Ac2MnNiO6 (R-3), transition: Curie by r2SCAN+U fit to orders, Monte Carlo -> TC (energy-mapping method) 332 K
LiNiSbO4 (Imma) by r2SCAN+U -> mass density 5.33 g/cm^3, formation energy with respect to competing phases 2 meV atom⁻¹
ScW2CoB4 (Immm) by PBE -> incompressibility 238 GPa
LiS2Tm (R-3m) by HSE06 -> ΔHf -2.05 eV/atom
BaSrHf2O6 (Pmma) by HSE06 -> theoretical bandgap energy 5.46 eV
CsLuCd3S5 (R3m) by r²SCAN -> mass density 5.05 g/cm^3, formation energy with respect to competing phases 14 meV atom⁻¹, crystal binding energy relative to isolated atoms 3.59 eV/atom
Cl6SiTl2 (P6_3mc) by r²SCAN -> electronic part of the relative permittivity at the r²SCAN level 3.80
Be3Rh4Si (Im-3m) by r²SCAN -> mass density 8.77 g/cm^3, formation energy with respect to competing phases 15 meV atom⁻¹, crystal binding energy relative to isolated atoms 5.54 eV/atom, electronic density of states at the Fermi level N(EF) 0.21 per eV per atom
BaCuSn2 (Cmcm) by PBE -> mass density 6.51 g/cm^3, formation energy with respect to competing phases -5 meV atom⁻¹, crystal binding energy relative to isolated atoms 3.39 eV/atom, electronic density of states at the Fermi level N(EF) 0.48 per eV per atom
AlBaN7O2Si5 (P1) by r²SCAN -> mass density 3.69 g/cm^3, formation energy with respect to competing phases -8 meV atom⁻¹, crystal binding energy relative to isolated atoms 6.04 eV/atom
Mg5Pb2Se7 (R-3m) by r²SCAN -> electronic part of the relative permittivity at the r²SCAN level 7.84
Ir2Mg3Sr (P6/mmm) by r²SCAN -> ΔHf -0.18 eV/atom
Cl6NY3 (P-1) by the learned potential PET-MAD, at its own relaxed structure and not DFT's -> V0 (MLIP-relaxed structure) 27.38 Å³ per atom, formation energy from a machine learning potential at its own optimized geometries -2.460 eV/atom, ML-potential decomposition energy (negative if stable, all structures relaxed with the same potential) 76 meV atom⁻¹
AlF6Ni (R-3), element: Li by r2SCAN+U -> mean potential for lithium intercalation 6.05 V, Li insertion capacity 130 mAh/g
NaBaTa2O6 (P4/mmm) by r²SCAN -> magnetic moment per atom 0.00 μB/atom
Ga4Ir2Mn (I4_1/a) by r²SCAN -> mean atomic volume 16.5 Å³ per atom
AtFr (Pm-3m) by r2SCAN+rVV10 -> mass density 6.88 g/cm^3
Cd3Mg12Ni2 (I4/mmm) by r²SCAN -> mass density 3.61 g/cm^3, formation energy with respect to competing phases 5 meV atom⁻¹, crystal binding energy relative to isolated atoms 2.03 eV/atom, electronic density of states at the Fermi level N(EF) 0.33 per eV per atom
CrO4V (P4_3) by r2SCAN+U -> largest atomic magnetic moment 2.34 Bohr magnetons, μ0M 0.58 T, energy of the lowest non-ferromagnetic order relative to the ferromagnetic state 8 meV per magnetic atom [measured: CrO4V (Cmcm): ordered moment 2.1 μB (powder, for Cr, 4.2 K, low-resolution neutron diffraction)]
Fe2Ni2ZnB4 (Immm) by r²SCAN -> shear modulus 122 GPa, elastic modulus 308 GPa
AsIrLa (I4_1md), compare: mixture by RPBE -> volume V from the Hammer–Hansen–Nørskov functional (RPBE) 22.84 Å³ per atom, RPBE formation energy -0.988 eV/atom
BrIrTe (P2_1/m) by r2SCAN+D4 -> mean atomic volume 25.5 Å³ per atom
FeLi2O4Si (P-42c) by r2SCAN+U -> ΔHf -2.39 eV/atom
Ru2Sc (P6_3/mmc) by PBE -> mean atomic volume 16.4 Å³ per atom
Bi2Br3CuO2 (P-42m) by HSE06 -> theoretical direct gap Eg^dir 1.84 eV, theoretical band gap in the presence of spin-orbit coupling 1.12 eV
Ge3Ir2Y3 (Cmcm) by r²SCAN -> magnetic moment per atom 0.00 μB/atom
Cu4NiO5 (C2/m) by r²SCAN -> largest atomic magnetic moment 1.55 Bohr magnetons, μ0M 0.00 T, energy of the lowest non-ferromagnetic order relative to the ferromagnetic state -66 meV per magnetic atom
AgIRb2 (R-3m) by r2SCAN+rVV10 -> magnetic moment per atom 0.00 μB/atom
ordered RbMg0.5Cd0.5F3 (P4/mmm) by HSE06 -> theoretical bandgap energy 5.83 eV
BeH5LiMg (P-1) by r²SCAN -> mean atomic volume 9.3 Å³ per atom
Mn2Nb2O9 (P1) by r2SCAN+U -> mean atomic volume 11.1 Å³ per atom
BNaO4Si (P-3) by r2SCAN+U -> ΔHf -2.77 eV/atom